Computed values

Task: estimate the DFT (PBEsol) result for 4H-Cu in P63/mmc (+1.5% uniaxial strain along [11-20], other dimensions held).
Answer: electronic density of states at the Fermi level N(E$_{F}$) 0.298 states/eV per atom, average v$_{F}$ 10.01 10⁵ m/s, strain energy E$_{s}$ 1.748 meV per atom and uniaxial tensile stress (negative in compression) 3.748 GPa

Task: estimate the DFT (PBEsol) result for intermetallic HfFe$_{2}$ in Fd-3m, #227.
Answer: density of states N(E) averaged over approximately E$_{F}$ ± 0.2 eV 0.796 states/eV per atom, spin polarization near the Fermi level -2.51 % and highest spin magnetic moment among all atomic sites 1.750 μB

Task: estimate the MACE-MPA-0 (machine-learned potential) result for LaBi in Fm-3m (on the lattice of LaSb).
Answer: polycrystalline longitudinal sound velocity 3.409 km s⁻¹, polycrystalline transverse sound velocity 1.934 km s⁻¹ and Debye temperature from elastic constants 195.1 K
As measured, unstrained LaBi (NaCl type, Fm-3m) has a Debye temperature of 179 K (calorimetric, extrapolated to 0 K).

Task: estimate the PBE+D3(BJ) result for TiVS$_{2}$Se$_{2}$ in P3m1, #156.
Answer: enthalpy of formation -1.0 eV atom⁻¹

Q: What does DFT-LDA give for ordered GaP$_{0.2}$As$_{0.8}$ in R3m, #160?
A: The CBM effective mass is 0.03 m0.

Q: What does DFT (PBEsol) give for α-nickel sulphide in P6$_{3}$/mmc, #194 (+1.2% biaxial strain in the (0001) plane)?
A: The lowest zone-center optical phonon frequency (negative if imaginary) is 74.82 cm-1.

Task: estimate the HSE06 hybrid DFT result for Pb2SSe in P4/nmm (+0.75% biaxial strain in the (001) plane).
Answer: calculated electronic band gap 0.9 eV
In the lab, unstrained PbS0.5Se0.5 (alloy, Fm-3m) shows a band gap of 0.33 eV (300 K).

Q: What does DFT (PBEsol) give for SnSi4Ge5 in I-4m2?
A: The lattice constant a is 3.990 Å, the c is 28.32 Å, the ρ is 4.378 g/cm3 and the ⟨d$_{NN}$⟩ is 2.429 Å.

Task: estimate the DFT (PBEsol) result for anti-La2O3-type Mg$_{3}$Sb$_{2}$.
Answer: lowest zone-center optical phonon frequency (negative if imaginary) 75.16 cm-1

Task: estimate the GLLB-SC result for In$_{3}$Al$_{2}$GaP$_{3}$As$_{3}$ in Cm, #8 (-3% uniaxial strain along [001]).
Answer: CBM effective mass 0.12 m0

Q: What does DFT-LDA give for Ge3Si in P-3m1?
A: The enthalpy of formation is 0.0 eV atom⁻¹.

Task: estimate the HSE06 hybrid DFT result for cubic CaRuO3 in Pm-3m.
Answer: net spin moment 0.4 Bohr magnetons per atom

Q: What does r2SCAN meta-GGA give for the strontium hafnium chromium oxide Sr$_{3}$HfCr$_{2}$O$_{9}$ in C2/m, #12?
A: The net spin moment is 0.1 Bohr magnetons per atom.

Q: What does DFT (PBE) give for Al in Fm-3m (+2% biaxial strain in the (001) plane, other dimensions held)?
A: The calculated electronic band gap is 0.0 eV.
In the lab, unstrained Al (Fm-3m) shows a band gap of 0 eV (a metal, no gap).

Q: What does PBE+D3(BJ) give for the magnesium tin oxide MgSn$_{3}$O$_{4}$ in P4mm, #99?
A: The lattice constant a is 3.870 Å, the c is 9.223 Å, the ρ is 5.342 g/cm3, the ⟨d$_{NN}$⟩ is 2.146 Å, the minimum first-shell distance around Mg is 1.984 Å and the longest Mg–X distance (X = first-shell neighbor) is 1.984 Å.

Q: What does SevenNet-0 (machine-learned potential) give for the yttrium aluminum silicide YAl$_{2}$Si$_{2}$ in P-3m1, #164 (at 8 GPa)?
A: The volume per atom is 19 Å3/atom.
As measured, YAl2Si2 (P-3m1) at ambient pressure has a volume of 20.06 Å³/atom (diffraction).